We ran v2-sregTM on CoPt2Pd2 (I4/mmm) (at 15 GPa) and found that its net magnetization is 0.59 μ_B/atom.
When trigonal ZnHg$_{2}$Se$_{3}$ (P$\bar{3}$m1) is calculated with PET-OMAD-S (machine-learned potential), the E$_{form}$ is -0.20 eV atom⁻¹.
When Na2VS2F (C2/m) (at 16 GPa) is calculated with TM, the N(E) within ~0.4 eV of E$_{F}$ is 0.285 states/eV per atom and the maximum spin magnetic moment on a single atom is 0.927 Bohr magnetons.
We ran rev-vdW-DF2 on Hf4TiSe8Te2 (P3m1) and found that its N(E) within ~0.4 eV of E$_{F}$ is 0.268 states/eV per atom.
When hexagonal Bi$_{2}$ZrTi$_{3}$P$_{2}$ (P$\bar{6}$m2) (ordered P3m1 structure with 23% unlike-atom pairs) is calculated with r2SCAN meta-GGA, the volume per atom is 19.6 Å³/atom.
We ran GW (G₀W₀@r2SCAN) on tetragonal TiZrSr$_{2}$O$_{6}$ (P4/mmm) (lattice parameters set to Ba$_{2}$ZrTiO$_{6}$ values) and found that its calculated VBM–CBM gap is 3.43 eV.
When Tl2VCl5Br (I4mm) is calculated with vdW-DF2, the N(E) within ~0.2 eV of E$_{F}$ is 0.661 states/eV per atom, the spin polarization near the Fermi level is 100 % and the maximum spin magnetic moment on a single atom is 1.065 Bohr magnetons.
We ran DFT (PBEsol) on orthorhombic Li$_{2}$SiS$_{2}$Se (Imm2) and found that its ρ is 2.536 g/cm^3, its mean distance to the closest neighbouring atom is 2.225 Å, its lattice constant a is 3.701 Å, its length of lattice vector b is 11.41 Å, its c-axis length is 5.735 Å and its average Li-site bond length (4 nearest neighbors) is 2.437 Å.
We ran HSE06 hybrid DFT on orthorhombic Cu$_{4}$Y$_{3}$Ge$_{4}$ (Immm) (uniaxial strain ε = -1.5% along [001]) and found that its calculated VBM–CBM gap is 0.00 eV.
We ran MACE-MPA-0 (machine-learned potential) on rhombohedral Y$_{3}$O$_{2}$ (R$\bar{3}$m) and found that its lowest zone-centre optic mode frequency (negative when imaginary) is 81.72 cm⁻¹.
We ran r2SCAN meta-GGA on Ca2PdAu3In2 (P3m1) (+1% biaxial strain in the (0001) plane) and found that its lattice constant a is 4.740 Å, its c-axis length is 9.060 Å, its ρ is 9.488 g/cm^3, its mean distance to the closest neighbouring atom is 2.881 Å, its shortest Pd–neighbor distance in the first coordination shell is 2.795 Å and its maximum distance from Pd to its first-shell neighbors is 3.150 Å.
When trigonal Al$_{3}$Ga$_{2}$InAs$_{6}$ (P3m1) is calculated with rSCAN, the E$_{form}$ is -0.52 eV atom⁻¹.
When orthorhombic AgNi (Pmma) (ferromagnetic) is calculated with DFT (PBEsol), the volume per atom is 13.5 Å³/atom.
We ran HSE06 hybrid DFT on rhombohedral HgCsN$_{3}$O$_{6}$ (R3) ((0001) biaxial strain, ε = -4.5%) (remark: doubtful: two programs disagree under PBEsol) and found that its conduction-band effective mass is 0.46 m0.
We ran SCAN on cubic PdScLiGe (P$\bar{4}$3m) and found that its N(E) within ~0.4 eV of E$_{F}$ is 0.419 states/eV per atom.
We ran r2SCAN meta-GGA on hexagonal close-packed ruthenium metal (uniaxial strain ε = -0.75% along [11$\bar{2}$0]) and found that its lattice constant a is 2.708 Å, its c-axis length is 4.269 Å, its ρ is 12.44 g/cm^3, its mean distance to the closest neighbouring atom is 2.642 Å, its shortest Ru–neighbor distance in the first coordination shell is 2.642 Å and its maximum distance from Ru to its first-shell neighbors is 2.708 Å. Experiment gives unstrained Ru (P63/mmc) a density of 12.45 g/cm³ (wrought metal). Experiment gives unstrained Ru (hcp (A3), P63/mmc) a = 2.705, c = 4.281 Å (293 K).
When tetragonal Ni$_{2}$PdPtFe$_{6}$ (P4mm) ((001) biaxial strain, ε = -1.5%) is calculated with HSE06 hybrid DFT, the net magnetization is 2.06 μ_B/atom.
We ran r2SCAN+D3(BJ) on monoclinic Be$_{2}$F$_{3}$I (Cm) (uniaxial strain ε = +0.5% along [010]) and found that its volume per atom is 18.7 Å³/atom.
When Tl2CdSiS4 (I-42m) (on the lattice of Tl2CdGeS4) is calculated with DFT (PBEsol), the calculated E$_{g}$ (direct) is 0.952 eV.
We ran HSE06+D3(BJ) on orthorhombic Si$_{2}$C$_{3}$ (Imma) (under biaxial strain of +2.4% in the (010) plane, other dimensions fixed) (remark: doubtful: the k-mesh, or the interpolation on it, may be too coarse) and found that its N(E) within ~0.2 eV of E$_{F}$ is 0.201 states/eV per atom.
We ran r2SCAN+D3(BJ) on triclinic C$_{7}$H$_{11}$NO$_{5}$ (P$\bar{1}$) and found that its volume per atom is 8.6 Å³/atom. Experimentally, C7H11NO5 (P-1) has a volume of 9.05 Å³/atom (295 K, diffraction).
We ran SevenNet-0 (machine-learned potential) on tetragonal Ba$_{5}$As$_{2}$OSe (P4/mmm) and found that its G$_{Hill}$ is 14.02 GPa, its Young's modulus (Voigt–Reuss–Hill average) is 35.78 GPa, its second-order elastic constant C$_{11}$ is 55.55 GPa, its second-order elastic constant C$_{12}$ is 16.34 GPa, its second-order elastic constant C$_{13}$ is 13.95 GPa and its second-order elastic constant C$_{33}$ is 42.34 GPa.
When trigonal W$_{4}$Hf$_{5}$ (P$\bar{3}$m1) is calculated with PET-OMat-S (machine-learned potential), the volume per atom is 19.2 Å³/atom.
When tetragonal NiCoPt$_{6}$Fe$_{4}$ (P4/mmm) (under an applied pressure of 4 GPa) is calculated with r2SCAN meta-GGA, the calculated VBM–CBM gap is 0.00 eV.